Experimentally, CuSn (P63/mmc) has a volume of 19.33 Å³/atom (diffraction). CuSn in P2/m, No. 10 was studied in PBEsol+D3(BJ), where its volume equals 17.7 Å3/atom.
CuInSn in P4_2/mmc, No. 131 was studied in r2SCAN, where its volume equals 21.4 Å3/atom.
K2TlTaSe4 in I-42m, No. 121 (-2.4% (001) biaxial strain) was studied in ωB97X, where its computed band gap E_g equals 7.34 eV.
Within PET-MAD-S 1.6 (machine-learned potential), Ba2Ag2SeTeF2 in P4mm, No. 99 (+3% biaxial strain in (100), no Poisson relaxation) is found to have a total energy per atom referenced to zero strain of 14.01 meV per atom and an average in-plane stress (tensile positive) of 2.947 GPa.
Within r2SCAN, YAlB in Cmcm, No. 63 is found to have an electrical resistivity at 300 K of 24.7 μΩ cm.
Zr2PdCu in P4/mmm was studied in AM05, where its formation energy per atom equals -0.35 eV/atom.
Within PBEsol, Ba2ZrSnO6 in P4/mmm, No. 123 is found to have a static dielectric constant ε_0 of 34.8.
Within r2SCAN, CaPtCu4 in P-6m2, No. 187 is found to have a 300 K lattice-scattering resistivity in the basal plane of 9.400 μΩ cm, a ρ_c (phonon-limited, 300 K) of 7.336 μΩ cm, an EPC constant λ of 0.189 and an average distance an electron travels between collisions at 300 K of 18.27 nm.
GaIn4As3P2 in R3m, No. 160 (at p = 1 GPa) was studied in PBEsol, where its volume equals 25.6 Å3/atom.
MnCo in Pm-3m, No. 221 (+2.4% (110) biaxial strain) was studied in optB88-vdW, where its net magnetization equals 2.03 μB per atom.
As measured, YTaO4 (P2/c) has a volume of 12.22 Å³/atom (diffraction). YTaO4 (yttrium orthotantalate) in P4/nbm, No. 125 was studied in HSE06, where its volume equals 12.1 Å3/atom.
MgAg3 in I4/mmm was studied in SG4, where its N(E) within ~0.2 eV of E_F equals 0.282 states/eV per atom, its average band velocity magnitude at E_F equals 12.79 10⁵ m/s, its ħω_p (directional average) equals 8.563 eV, its ab-plane unscreened plasma frequency equals 8.453 eV, its Drude plasma energy ħω_p along the c axis equals 8.778 eV and its (ρλ)_avg over directions equals 8.808 10⁻¹⁶ Ω m².
Within MACE-MPA-0 (machine-learned potential), GaAlP2 in P3m1 is found to have a volume of 20.9 Å3/atom.
Within r2SCAN, In2Ga3P3Te2Se in Pmm2 is found to have an average distance from Te to its 2 nearest neighbors of 2.712 Å.
Within rev-vdW-DF2, 1T-PdSe2 in P-3m1 is found to have a N(E) within ~0.2 eV of E_F of 0.423 states/eV per atom.
CdSbAs in P3m1, No. 156 was studied in HSE06, where its volume equals 25.1 Å3/atom.
Na2Ag2SeTe in P-6m2, No. 187 was studied in PBEsol, where its formation energy per atom equals -0.51 eV/atom.
Ca2SnPtO6 in C2/m, No. 12 was studied in LDA, where its hole conductivity effective mass (directional harmonic mean) equals 2.830 m0 and its ΔH_mix relative to CaPtO3 (Cmcm) and CaSnO3 (Cmcm) equals 11.37 meV per atom.
Within PBEsol, RbAgH3 in I4/mmm is found to have a hole conductivity effective mass (directional harmonic mean) of 0.240 m0, a G_H of 10.43 GPa, an E_VRH of 26.21 GPa, a c11 of 37.57 GPa and a c12 of -1.41 GPa.
Within RPA@r²SCAN, Na2MgSiS4 in I-42m, No. 121 is found to have a formation energy per atom of -1.40 eV/atom.
Within PET-OMat-S (machine-learned potential), TiFeNiAl in F-43m, No. 216 (+4.5% biaxial strain in (001), no Poisson relaxation) (remark: without LO-TO splitting) is found to have a top zone-centre optical mode of 305 cm^-1.
Within PET-OMat-S (machine-learned potential), CuNiP in P4/nmm, No. 129 is found to have a G_H of 14.15 GPa, an E_VRH of 41.15 GPa, a c11 of 192.8 GPa, a c12 of 110.6 GPa, a c13 of 124.5 GPa and a c33 of 272.5 GPa.
Within PBEsol, Zr3CoNi2Al3 in P-62m, No. 189 (remark: without LO-TO splitting) is found to have a top zone-centre optical mode of 338 cm^-1.
Hf3BN2 in Immm, No. 71 was studied in r2SCAN, where its maximum first-shell B–neighbour separation r_max equals 2.325 Å.
As measured, unstrained SiC (R3m) has a volume of 10.34 Å³/atom (diffraction). 4H-carborundum in P6_3mc, No. 186 (+3% (10-10) biaxial strain) was studied in AM05, where its volume equals 11.0 Å3/atom.
PdCu2 in C2/m (at 8 GPa) was studied in r2SCAN, where its N(E) within ~0.2 eV of E_F equals 0.303 states/eV per atom.
Within PBEsol+U, SrMoO4 (strontium molybdate(VI)) in R-3m, No. 166 (lattice fixed to that of SrUO4) is found to have a lowest zone-center optical phonon frequency (negative if imaginary) of -376.4 cm^-1.
Within r2SCAN, Mg3PtZn3Ge2 in P-62m, No. 189 is found to have a theoretical density of 6.548 g/cc, a nearest-neighbor distance averaged over all atoms of 2.604 Å, an a-axis lattice constant of 6.580 Å, a lattice constant c of 4.122 Å and a mean distance between the zinc site and the 12 closest atoms of 2.876 Å.
Within r2SCAN, NaInS2 in R3m is found to have a hole conductivity effective mass (directional harmonic mean) of 0.763 m0.
Within PET-MAD-S 1.6 (machine-learned potential), Ta3Mo5 in Cmmm, No. 65 is found to have a formation energy per atom of -0.16 eV/atom.
In the lab, PdCu3 (Fm-3m) shows a band gap of 0 eV (a metal, no gap). PdCu3 in P63/mmc was studied in LAK, where its computed band gap E_g equals 0.00 eV.
Within PBEsol, Mg4ZnSn in P4/mmm, No. 123 is found to have a formation energy per atom of -0.06 eV/atom.